Crystal & Symmetry & Case & Method & Result & experimental value \\
\hline
ScAlAs$_{2}$ & #123 & - & PBEsol & C$_{33}$ 168.1 GPa; C$_{44}$ 26.10 GPa; isotropic Poisson ratio (VRH) 0.283; polycrystalline longitudinal elastic wave velocity v$_{l}$ 5.538 km s⁻¹; shear sound speed (polycrystalline) 3.045 km s⁻¹; Debye temperature from elastic wave velocities 376.7 K & - \\
InGa$_{2}$P$_{3}$ & #119 & - & r2SCAN & C$_{33}$ 128.3 GPa; C$_{44}$ 58.50 GPa; isotropic Poisson ratio (VRH) 0.257; empirical-model Hv 7.053 GPa; polycrystalline longitudinal elastic wave velocity v$_{l}$ 5.715 km s⁻¹; shear sound speed (polycrystalline) 3.268 km s⁻¹ & - \\
ThInTe & #129 & with the lattice vectors of ThBiTe & r2SCAN & C$_{33}$ 83.49 GPa; C$_{44}$ 32.95 GPa; isotropic Poisson ratio (VRH) 0.252; polycrystalline longitudinal elastic wave velocity v$_{l}$ 3.366 km s⁻¹; shear sound speed (polycrystalline) 1.937 km s⁻¹; Debye temperature from elastic wave velocities 202.7 K & - \\
Ga$_{2}$AlSb$_{3}$ & #119 & - & PBEsol & C$_{33}$ 81.39 GPa; C$_{44}$ 38.33 GPa & - \\
AlB$_{2}$N$_{2}$P & #156 & - & PBEsol & C$_{33}$ 529.6 GPa; C$_{44}$ 130.1 GPa; isotropic Poisson ratio (VRH) 0.238; empirical-model Hv 20.42 GPa; polycrystalline longitudinal elastic wave velocity v$_{l}$ 11.14 km s⁻¹; shear sound speed (polycrystalline) 6.530 km s⁻¹ & - \\
Cd2STe & P-4m2 & - & PBE+D3 & C$_{33}$ 56.35 GPa; C$_{44}$ 16.18 GPa; isotropic Poisson ratio (VRH) 0.375; polycrystalline longitudinal elastic wave velocity v$_{l}$ 3.484 km s⁻¹; shear sound speed (polycrystalline) 1.558 km s⁻¹; Debye temperature from elastic wave velocities 168.9 K & - \\
ordered Al$_{0.5}$Ga$_{0.5}$CuO$_{2}$ & #164 & - & PBEsol & C$_{33}$ 538.9 GPa; C$_{44}$ 33.44 GPa; isotropic Poisson ratio (VRH) 0.321; polycrystalline longitudinal elastic wave velocity v$_{l}$ 6.844 km s⁻¹; shear sound speed (polycrystalline) 3.512 km s⁻¹; Debye temperature from elastic wave velocities 535.9 K & - \\
HfTaC2 & P4/mmm & - & PBE & C$_{33}$ 638.5 GPa; C$_{44}$ 186.8 GPa; isotropic Poisson ratio (VRH) 0.202; polycrystalline longitudinal elastic wave velocity v$_{l}$ 6.465 km s⁻¹; shear sound speed (polycrystalline) 3.952 km s⁻¹; Debye temperature from elastic wave velocities 570.5 K & - \\
La$_{2}$Sb & #139 & - & PBEsol & C$_{33}$ 116.3 GPa; C$_{44}$ 25.65 GPa; isotropic Poisson ratio (VRH) 0.270; polycrystalline longitudinal elastic wave velocity v$_{l}$ 3.736 km s⁻¹; shear sound speed (polycrystalline) 2.097 km s⁻¹; Debye temperature from elastic wave velocities 220.4 K & - \\
Th$_{3}$Al$_{2}$ & #127 & - & PBEsol & C$_{33}$ 83.64 GPa; C$_{44}$ 52.86 GPa; isotropic Poisson ratio (VRH) 0.275; polycrystalline longitudinal elastic wave velocity v$_{l}$ 3.567 km s⁻¹; shear sound speed (polycrystalline) 1.988 km s⁻¹; Debye temperature from elastic wave velocities 221.4 K & - \\
ordered Mg$_{0.5}$Cd$_{0.5}$Se & #122 & - & PBEsol & C$_{33}$ 62.37 GPa; C$_{44}$ 21.87 GPa & - \\
HfSiO4 & I-4m2 & - & LDA & C$_{33}$ 344.2 GPa; C$_{44}$ 54.02 GPa; isotropic Poisson ratio (VRH) 0.351; polycrystalline longitudinal elastic wave velocity v$_{l}$ 6.880 km s⁻¹; shear sound speed (polycrystalline) 3.294 km s⁻¹; Debye temperature from elastic wave velocities 495.8 K & - \\
wurtzite cadmium selenide & #186 & - & PBEsol+D3 & C$_{33}$ 85.50 GPa; C$_{44}$ 12.28 GPa; isotropic Poisson ratio (VRH) 0.389; polycrystalline longitudinal elastic wave velocity v$_{l}$ 3.622 km s⁻¹; shear sound speed (polycrystalline) 1.544 km s⁻¹; Debye temperature from elastic wave velocities 173.0 K & C33 83.6 GPa (single crystal, 298 K), C44 13.2 GPa (at room temperature, on a single crystal), Poisson's ratio 0.37, longitudinal speed of sound 3.57 km/s (single crystal, low temperature, resonant Brillouin scattering), transverse speed of sound 1540 m/s (hexagonal, class 6mm, piezoelectrically stiffened shear mode v4D), Debye temperature 181 K \\
epsilon-dititanium nitride & - & - & PBEsol & C$_{33}$ 459.5 GPa; C$_{44}$ 149.3 GPa; isotropic Poisson ratio (VRH) 0.258; polycrystalline longitudinal elastic wave velocity v$_{l}$ 8.777 km s⁻¹; shear sound speed (polycrystalline) 5.015 km s⁻¹; Debye temperature from elastic wave velocities 724.1 K & - \\
Sc$_{5}$InN$_{6}$ & #123 & - & r2SCAN & C$_{33}$ 357.4 GPa; C$_{44}$ 162.0 GPa; isotropic Poisson ratio (VRH) 0.200; polycrystalline longitudinal elastic wave velocity v$_{l}$ 8.970 km s⁻¹; shear sound speed (polycrystalline) 5.491 km s⁻¹; Debye temperature from elastic wave velocities 795.3 K & - \\
rhombohedral potassium niobium oxide & #160 & external pressure of 2 GPa & PBEsol & C$_{33}$ 258.1 GPa; C$_{44}$ 39.41 GPa; isotropic Poisson ratio (VRH) 0.344; polycrystalline longitudinal elastic wave velocity v$_{l}$ 6.817 km s⁻¹; shear sound speed (polycrystalline) 3.328 km s⁻¹; Debye temperature from elastic wave velocities 477.6 K & - \\
GeSi$_{2}$C$_{3}$ & #119 & with the lattice vectors of PbSi$_{2}$C$_{3}$ & PBEsol & C$_{33}$ 261.2 GPa; C$_{44}$ 161.9 GPa & - \\
rutile niobium dioxide & - & - & PBEsol & C$_{33}$ 353.1 GPa; C$_{44}$ 92.31 GPa; isotropic Poisson ratio (VRH) 0.330; polycrystalline longitudinal elastic wave velocity v$_{l}$ 8.040 km s⁻¹; shear sound speed (polycrystalline) 4.049 km s⁻¹; Debye temperature from elastic wave velocities 596.5 K & NbO2 (tetragonal, I41/a): Poisson's ratio 0.319 (296 K, Hill average from single-crystal constants, ultrasonic pulse), longitudinal speed of sound 7.877 km/s (298 K, Hill average from single-crystal constants, ultrasonic pulse), transverse speed of sound 4.069 km/s (298 K, Hill average from single-crystal constants, ultrasonic pulse), Debye temperature 594.8 K (296 K, from elastic constants, Hill average of measured single-crystal constants) \\
SiSSe & #156 & with the lattice vectors of GeSSe & optB88-vdW & C$_{33}$ 23.87 GPa; C$_{44}$ 12.12 GPa & - \\
Ga2AlAs3 & I-4m2 & - & WC & C$_{33}$ 108.4 GPa; C$_{44}$ 52.51 GPa & - \\
HfSSe & P3m1 & - & optB88-vdW & C$_{33}$ 45.37 GPa; C$_{44}$ 12.34 GPa & - \\
ordered Ba$_{0.5}$Ca$_{0.5}$HfO$_{3}$ & #123 & - & PBEsol & C$_{33}$ 365.3 GPa; C$_{44}$ 66.94 GPa; isotropic Poisson ratio (VRH) 0.269; polycrystalline longitudinal elastic wave velocity v$_{l}$ 6.318 km s⁻¹; shear sound speed (polycrystalline) 3.550 km s⁻¹; Debye temperature from elastic wave velocities 489.6 K & - \\
4H-silicon & #194 & - & PBEsol & C$_{33}$ 202.0 GPa; C$_{44}$ 50.70 GPa; isotropic Poisson ratio (VRH) 0.233; empirical-model Hv 9.198 GPa; polycrystalline longitudinal elastic wave velocity v$_{l}$ 8.676 km s⁻¹; shear sound speed (polycrystalline) 5.117 km s⁻¹ & Si (Fd-3m): Poisson's ratio 0.27 (single crystal, in (100) plane), longitudinal speed of sound 8.43 km/s (approximate, anisotropic), transverse speed of sound 5.34 km/s; Si (cubic, Fd-3m): Knoop hardness 1150 kgf/mm², or 11.28 GPa (298 K) \\
beta-gallium(II) selenide & #194 & - & PBE+D3(BJ) & C$_{33}$ 37.40 GPa; C$_{44}$ 8.99 GPa; isotropic Poisson ratio (VRH) 0.247 & - \\
ordered RuGe$_{0.25}$Si$_{0.75}$ & #146 & - & r2SCAN & C$_{33}$ 394.7 GPa; C$_{44}$ 97.29 GPa & - \\
NbWSe$_{3}$Te & #156 & - & PBE+D3(BJ) & C$_{33}$ 69.53 GPa; C$_{44}$ 16.84 GPa; isotropic Poisson ratio (VRH) 0.272 & - \\
NbSi$_{3}$CGe$_{3}$ & #160 & - & GFN1-xTB (tight binding) & C$_{33}$ 142.1 GPa; C$_{44}$ 26.27 GPa; isotropic Poisson ratio (VRH) 0.344; polycrystalline longitudinal elastic wave velocity v$_{l}$ 3.775 km s⁻¹; shear sound speed (polycrystalline) 1.840 km s⁻¹; Debye temperature from elastic wave velocities 231.4 K & - \\
ordered Hf$_{0.5}$Zr$_{0.5}$O$_{2}$ & #115 & - & PBEsol & C$_{33}$ 325.2 GPa; C$_{44}$ 29.50 GPa; isotropic Poisson ratio (VRH) 0.332 & - \\
ScInO3 & R3c & - & PBEsol & C$_{33}$ 229.0 GPa; C$_{44}$ 71.20 GPa & - \\
LiMo$_{3}$S$_{6}$ & #164 & - & GFN1-xTB (tight binding) & C$_{33}$ 107.7 GPa; C$_{44}$ 20.19 GPa & - \\
TiSiC$_{2}$ & #186 & - & PBE & C$_{33}$ 354.4 GPa; C$_{44}$ 39.19 GPa; isotropic Poisson ratio (VRH) 0.316; polycrystalline longitudinal elastic wave velocity v$_{l}$ 8.940 km s⁻¹; shear sound speed (polycrystalline) 4.639 km s⁻¹; Debye temperature from elastic wave velocities 678.6 K & - \\
SnSi7 & I-42m & - & LDA & C$_{33}$ 138.5 GPa; C$_{44}$ 66.59 GPa; isotropic Poisson ratio (VRH) 0.234; empirical-model Hv 8.285 GPa; polycrystalline longitudinal elastic wave velocity v$_{l}$ 7.190 km s⁻¹; shear sound speed (polycrystalline) 4.239 km s⁻¹ & - \\